[B3LYP] calcium aluminum tungsten oxide (Ca4Al6WO16) [I-43m]: compression modulus = 87 GPa [measured: Ca4Al6WO16 (sodalite type): bulk modulus = 59 GPa]
[DFT (PBEsol)] CsCl-type CsI: longitudinal velocity of sound = 2.23 km s⁻¹, transverse sound velocity = 1.30 km s⁻¹, θD = 119 K [measured: longitudinal speed of sound = 2.225 km/s (CsCl type, 286 K, Hill average from single-crystal constants, ultrasonic pulse), transverse speed of sound = 1.267 km/s (CsCl structure, polycrystal, derived from elastic constants and density, VRH average), Debye temperature = 124 K (single crystal, calorimetric, specific heat at 1.7-20 K)]
[DFT-LDA] ZnSO4·7H2O [P212121]: C33 = 47.5 GPa, C44 = 14.9 GPa, C66 = 22.5 GPa
[revPBE] CoBr2 [P-3m1] (remark: it relaxed far from the starting structure): formation energy = -0.32 eV atom⁻¹ [measured: formation enthalpy = -55.5 kcal/mol (298 K)]
[r2SCANh] HgCl [I4/mmm]: calculated E_gap = 3.64 eV [measured: band gap = 3.5 eV]
[revTPSS] β-FeSO4 (remark: in its own antiferromagnetic order): net magnetization = 0.00 μ_B/atom
[HISS] cadmium chloride (CdCl2) [R-3m], r2SCAN+rVV10 optimized structure: calculated E_gap = 5.65 eV [measured: band gap = 6.4 eV (single crystal, near-normal-incidence reflectance)]
[revPBE] AgAsSe2 [R-3m]: mean atomic volume = 22.4 Å3/atom [measured: volume = 22.54 Å³/atom (diffraction)]
[optB86b-vdW] chalcopyrite CuAlSe2 [I-42d]: cell parameter a = 5.616 Å, c-axis lattice parameter = 11.090 Å [measured: a = 5.604 Å]
[PET-OMATPES (a learned potential that was trained on r2SCAN), at its own relaxed structure and not DFT's] Lu-In compound Lu5In3 [P6_3/mcm]: mean atomic volume = 26.9 Å3/atom
[B3LYP] bixbyite-type Tm2S3, based on the r2SCAN crystal structure (remark: 4f levels left out): calculated minimum direct band gap = 3.62 eV
[r2SCAN+rVV10] cerium copper silicide (CeCu2Si2) [I4/mmm]: cohesive energy (Ec) = 5.06 eV atom⁻¹
[MS2] indium chloride (InCl3) [C2/m]: mean atomic volume = 28.9 Å3/atom
[PBE+D3] AuCu3-type YPd3: net magnetization = 0.00 μ_B/atom
[DFT (PBEsol)] fcc Ir [Fm-3m]: net magnetization = 0.00 μ_B/atom
[rev-vdW-DF2] potassium niobium oxide (K4Nb6O17) [Pna2_1]: formation energy = -2.73 eV atom⁻¹
[MS2] K3B6O10Br [R3m]: mean atomic volume = 13.1 Å3/atom [measured: volume = 13.08 Å³/atom (293 K, diffraction)]
[r2SCAN+D3] ZnSb2O6 [P42/mnm]: cell parameter a = 4.667 Å, c-axis lattice parameter = 9.277 Å [measured: a = 4.66, c = 9.24 Å (tetragonal)]
[DD-RSH-CAM with spin-orbit coupling] KAg2SbS3 [P-1], based on the r2SCAN crystal structure: calculated minimum direct band gap = 3.15 eV
[revTPSS] Sr [Fm-3m]: mean atomic volume = 54.2 Å3/atom [measured: volume = 56.32 Å³/atom (diffraction)]
[r2SCAN meta-GGA] potassium copper niobium sulfide (K2CuNbS4) [Fddd]: cell parameter a = 5.544 Å, b lattice parameter = 13.189 Å, c-axis lattice parameter = 23.213 Å [measured: a = 5.585, b = 13.132, c = 23.126 Å (diffraction, on the paper's own axes)]
[DFT-LDA] Sc-Rh compound ScRh3 [Pm-3m]: mean atomic volume = 14.1 Å3/atom [measured: volume = 14.93 Å³/atom (diffraction)]
[PBE+D3] delafossite CuGaO2: formation energy = -1.32 eV atom⁻¹
[optB86b-vdW] O'3-NaNiO2 [C2/m]: cell parameter a = 5.403 Å, b lattice parameter = 2.844 Å, c-axis lattice parameter = 5.546 Å, β = 111.05 deg [measured: a = 5.319, b = 2.845, c = 5.583 Å (Rietveld refinement of powder X-ray and neutron diffraction, on the paper's own axes)]
[r2SCAN+D4] ytterbium boride (YbB6) [Pm-3m]: cell parameter a = 4.098 Å [measured: a = 4.16 Å (cubic)]
[vdW-DF2] 1T-CrTe2 [P-3m1]: cell parameter a = 3.993 Å, c-axis lattice parameter = 6.487 Å [measured: a = 3.79, c = 6.1 Å (1T, quoted from earlier experiment)]
[r2SCAN+rVV10, corrected for spin-orbit coupling] Tl2Cd2(SO4)3 [P2_13]: formation energy = -1.50 eV atom⁻¹
[mBJ] Na2MnGe2Se6 [I4/mcm], r2SCAN+rVV10 optimized structure: calculated minimum direct band gap = 1.87 eV
[HSE06+D3] berthierite (FeSb2S4) (remark: D3 may have made this false): formation energy = -0.49 eV atom⁻¹ [measured: formation enthalpy = -256.2 kJ/mol (298.15 K, critical compilation of equilibrium and calorimetric data)]
[vdW-DF2] α-Pt2Si: cell parameter a = 4.063 Å, c-axis lattice parameter = 6.259 Å [measured: a = 3.93, c = 5.91 Å (tetragonal)]
[HSE06+D3] thallium tantalum sulfide (Tl4Ta2S11) [P-1]: calculated E_gap = 2.06 eV
[vdW-DF2] B20 OsSi: cell parameter a = 4.936 Å [measured: a = 4.729 Å (cubic FeSi type, 300 K)]